Calculated properties

With r2SCAN, we obtain for trigonal NbWMo intermetallic in P3m1 an average volume per atom of 16.4 Å^3/atom. With r2SCAN, we obtain for cubic Au in Fm3̄m a DOS within ~0.2 eV of E_F of 0.271 states/eV per atom, a ⟨v_F⟩ of 14.19 10⁵ m/s, a modulus of rigidity (Hill average) of 18.56 GPa, an aggregate Young's modulus Y (VRH) of 53.54 GPa, a C11 of 169.8 GPa and a C12 of 147.8 GPa. In experiments on it, the shear modulus is 27 GPa (approximate value), the Young's modulus is 78 GPa (293 K), the C11 is 186 GPa (single crystal, 298 K, adiabatic) and the C12 is 163.8 GPa (fcc, single crystal, 298 K, adiabatic). With PBE, we obtain for HfSiO4 in P-4m2 an average volume per atom of 10.4 Å^3/atom. Experiment gives HfSiO4 (I41/amd) a volume of 10.73 Å³/atom (diffraction). With LDA, we obtain for tetragonal strontium lead tin oxide Sr₆PbSnO₂ in P4/mmm (remark: doubtful) a modulus of rigidity (Hill average) of 41.85 GPa, an aggregate Young's modulus Y (VRH) of 99.65 GPa, a C11 of 107.4 GPa, a C12 of 27.28 GPa, a C13 of 26.41 GPa and a C33 of 108.3 GPa. With MACE-MPA-0 (machine-learned potential), we obtain for AlB2-type ThAl₂ (+2.4% axial strain in the [0001] direction) an average volume per atom of 23.6 Å^3/atom. Experimentally, unstrained ThAl2 (P6/mmm) has a volume of 23.13 Å³/atom (diffraction). Calculations on rhombohedral C1 Hf1 N4 Ti4 in R3m (ε_biax = -2.25% in the (0001) plane) with LDA yield an average volume per atom of 9.4 Å^3/atom. With r2SCAN, we obtain for orthorhombic CoFe intermetallic in Cmmm a DOS within ~0.2 eV of E_F of 0.501 states/eV per atom, a spin polarisation in the vicinity of the Fermi level of -48.96 % and a largest atomic spin magnetic moment of 2.841 μ_B. Experiment gives Fe0.5Co0.5 (alloy) an ordered moment of 2.9 μB (for Fe, neutron diffraction). Calculations on cubic perovskite CsCdCl₃ with PBEsol yield a ΔH_f of -1.55 eV/atom. In experiments on CsCdCl3 (6-layer polytype, P63/mmc), the formation enthalpy is -873 kJ/mol (powder, 298.1 K, solution calorimetry). Calculations on rhombohedral calcium tin oxide CaSnO₂ in R3m with PBEsol yield a computed band gap of 1.81 eV. With PET-MAD-S 1.6 (machine-learned potential), we obtain for rhombohedral potassium scandium tantalum chloride K₄ScTaCl₁₂ in R3̄m a softest optical mode frequency at q = 0 (negative if unstable) of -57.83 cm-1. With PBEsol, we obtain for InAlP2 in P-4m2 (-1% uniaxial strain along [001]) an a of 4.022 Å, a c of 5.608 Å, a ρ of 3.729 g/cm3, an average nearest-neighbor distance ⟨d_NN⟩ of 2.418 Å, a shortest P–neighbor distance in the first coordination shell of 2.383 Å and a longest P–neighbour distance in the first coordination sphere of 2.525 Å. With r2SCAN, we obtain for Fe2CoNi in Cm a DOS within ~0.2 eV of E_F of 0.681 states/eV per atom, a ⟨v_F⟩ of 3.566 10⁵ m/s, a spin polarisation in the vicinity of the Fermi level of -60.55 % and a largest atomic spin magnetic moment of 2.930 μ_B. With PBEsol, we obtain for orthorhombic AgAuBi₂ intermetallic in Immm a DOS within ~0.2 eV of E_F of 0.475 states/eV per atom and a ⟨v_F⟩ of 7.479 10⁵ m/s. Calculations on orthorhombic As1 Ga2 In2 P3 in Pmm2 with GLLB-SC yield a hole eff. mass (directional harmonic avg.) of 0.181 m_0. With PBEsol, we obtain for cotunnite (PbCl₂) in Pnma (ε_biax = +1.2% in the (010) plane) a longest Pb–neighbour distance in the first coordination sphere of 3.092 Å and a strain component in the direction normal to (010) of -1.130 %. Calculations on rhombohedral scandium indium oxide ScInO₃ in R32 with SevenNet-l3i5 (machine-learned potential) yield a modulus of rigidity (Hill average) of 64.44 GPa, an aggregate Young's modulus Y (VRH) of 170.8 GPa, a C11 of 268.3 GPa, a C12 of 141.3 GPa, a C13 of 111.7 GPa and a C33 of 218.8 GPa. Calculations on a 2D form of zirconium tin selenide ZrSnSe₄ (biaxially strained in plane by +1.5%) with PBE yield an average nearest-neighbor distance ⟨d_NN⟩ of 2.729 Å, a vertical distance between the top and bottom atoms of 3.154 Å, a shortest Se–neighbor distance in the first coordination shell of 2.715 Å and a longest Se–neighbour distance in the first coordination sphere of 2.827 Å. Calculations on orthorhombic strontium iron oxide Sr₄Fe₄O₁₁ in Cmmm (-1% axial strain in the [001] direction) with r2SCAN yield an average volume per atom of 12.0 Å^3/atom. In experiments on unstrained Sr4Fe4O11 (Cmmm), the volume is 12.17 Å³/atom (diffraction). Calculations on wurtzite BAs (ε_biax = +1.2% in the (0001) plane) with PBEsol yield a strain energy per atom of 4.531 meV per atom and a ⟨σ_∥⟩ (tension positive) of 4.398 GPa. Calculations on trigonal silver copper chloride AgCuCl₂ in P3m1 with r2SCAN yield a hole eff. mass (directional harmonic avg.) of 1.212 m_0. Calculations on rhombohedral cerium lead gallium oxide CePbGa₂O₆ in R32 (-1.5% axial strain in the [0001] direction) with MACE-MPA-0 (machine-learned potential) yield a strain energy per atom of 1.850 meV per atom and a σ (uniaxial, tension positive) of -3.256 GPa. With PBE, we obtain for TaWMo2N4 in P3m1 a computed band gap of 0.00 eV. With PBEsol, we obtain for pyrite-type PdS₂ in Pa3̄ an average volume per atom of 16.8 Å^3/atom. As measured, PdS2 (Pbca) has a volume of 18.99 Å³/atom (diffraction). Calculations on tetragonal calcium strontium titanium oxide CaSrTi₂O₆ in P4/mmm with r2SCAN yield an a of 3.886 Å, a c of 7.769 Å, a ρ of 4.520 g/cm3, an average nearest-neighbor distance ⟨d_NN⟩ of 2.096 Å, a shortest O–neighbor distance in the first coordination shell of 1.918 Å and a longest O–neighbour distance in the first coordination sphere of 1.967 Å.